Calculated properties

Q: What does PBEsol give for orthorhombic calcium bromide?
A: The incompressibility is 21 GPa.

Task: estimate the PBEsol result for NbVCB [P3m1] (in the unit cell of VNbCN).
Answer: average nearest-neighbor distance ⟨dNN⟩ 2.076 Å and mean distance between the boron site and the 7 closest atoms 2.193 Å

Q: What does PBEsol give for hexagonal close-packed yttrium (ε_biax = +1.5% in the (0001) plane)?
A: The a-axis lattice constant is 3.652 Å, the length of lattice vector c is 5.550 Å, the density is 4.607 g/cm³, the average nearest-neighbor distance ⟨dNN⟩ is 3.485 Å, the shortest center-to-vertex distance in the Y coordination polyhedron is 3.485 Å and the distance from yttrium to the furthest atom in its first coordination sphere is 3.652 Å.
Experiment gives unstrained Y (P63/mmc) a density of 4.47 g/cm³. Experiment gives unstrained Y (α, P63/mmc) a = 3.647, c = 5.731 Å.

Task: estimate the PET-OMAD-S (machine-learned potential) result for layered LiCoO2 [R-3m] (-0.75% biaxial strain in the (0001) plane).
Answer: lowest optical phonon frequency at Γ (imaginary shown as negative) 253.6 cm^-1, mean κ_lat (T = 300 K) 30.91 W m⁻¹ K⁻¹, phonon thermal conductivity perpendicular to the c-axis at room temperature 42.30 W m⁻¹ K⁻¹, κL,c(300 K) 8.132 W m⁻¹ K⁻¹ and orientation-averaged phonon thermal conductivity at room temperature for isotopically pure material 31.58 W m⁻¹ K⁻¹
In experiments on unstrained LiCoO2 (R-3m), the thermal conductivity is 4 W/(m K) (polycrystal, 280 K, steady-state).

Task: estimate the PBEsol result for NbW2 [P-3m1].
Answer: D(E) averaged from about 0.2 eV below to about 0.2 eV above EF 0.442 states/eV per atom, average Fermi velocity 8.033 10⁵ m/s, direction-averaged ωp 7.768 eV, ωp (basal plane) 7.801 eV, bare c-axis plasma frequency ωp,c 7.701 eV and orientation-averaged ρλ product 7.904 10⁻¹⁶ Ω m²

Q: What does WC give for zinc-blende GaAs [F-43m] (-3% biaxial strain in the (111) plane)?
A: The directionally averaged hole effective mass (harmonic mean) is 0.084 m₀.
Experimentally, unstrained GaAs (F-43m) has a hole mass of 0.51 m_e (density-of-states).

Task: estimate the EAM (force field) result for AgZr2 [I4/mmm] (remark: doubtful: it relaxed to a cell whose proportions differ from the given one's by over 8%).
Answer: lowest optical phonon frequency at Γ (imaginary shown as negative) 143.0 cm^-1

Q: What does PET-OMAD-S (machine-learned potential) give for ZrV2B6 [R-3m]?
A: The VRH shear modulus G is 213.1 GPa, the aggregate Young's modulus Y (VRH) is 491.6 GPa, the frequency of the highest optical mode at Γ in the computed cell is 945.6 cm^-1, the E_mix (ref. ZrB2 and VB2, both P6/mmm) is 76.58 meV per atom, the Hill-averaged Poisson ratio is 0.153 and the longitudinal wave speed cL in a polycrystal is 9.667 km s⁻¹.

Task: estimate the r²SCAN result for YLa3N [Pm-3m].
Answer: incompressibility 53 GPa

Task: estimate the PBEsol result for chernovite (yttrium arsenate).
Answer: formation energy -2.48 eV per atom

Task: estimate the PW91 result for Ru2LaSi2 [I4/mmm].
Answer: V/N 18.0 Å³ per atom

Task: estimate the r²SCAN result for InTi2B [P63/mmc].
Answer: D(E) averaged from about 0.2 eV below to about 0.2 eV above EF 0.560 states/eV per atom, VRH shear modulus G 74.51 GPa, aggregate Young's modulus Y (VRH) 182.6 GPa, C11 219.6 GPa, C12 71.55 GPa and C13 50.30 GPa

Q: What does PBEsol give for beta-brass (CuZn) [Pm-3m] (-1% biaxial strain in the (111) plane)?
A: The V/N is 12.1 Å³ per atom.
Experimentally, unstrained CuZn (Pm-3m) has a volume of 12.77 Å³/atom (diffraction).

Q: What does PBEsol give for NaI [Fm-3m]?
A: The density is 3.813 g/cm³, the average nearest-neighbor distance ⟨dNN⟩ is 3.196 Å, the a-axis lattice constant is 6.392 Å and the mean distance between the iodine site and the 6 closest atoms is 3.196 Å.
Experiment gives it a density of 3.67 g/cm³ and a = 6.47 Å.

Task: estimate the PBEsol result for magnesium germanium nitride (MgGeN2) [R-3m] (uniaxially strained by +1.6% along [0001]).
Answer: C33 417.6 GPa, C44 118.4 GPa, elastic strain energy 3.013 meV per atom, uniaxial stress (tension positive) 6.633 GPa, Hill-averaged Poisson ratio 0.190 and longitudinal wave speed cL in a polycrystal 8.403 km s⁻¹

Task: estimate the r2SCAN+rVV10 result for Zr2As2S [P-3m1].
Answer: formation energy -1.05 eV per atom